Computed values

1. BSe (Fmm2): vdW-DF-C09 atomic volume 16.7 Å³/atom
2. CsHgN3O6 (R3): HSE06 mass per unit volume 4.479 g/cm^3, mean NN distance 1.535 Å, a-axis lattice constant 7.923 Å, lattice parameter c 9.648 Å, average Cs-site bond length (6 nearest neighbors) 3.246 Å [experiment: a = 7.83 Å (powder X-ray diffraction)]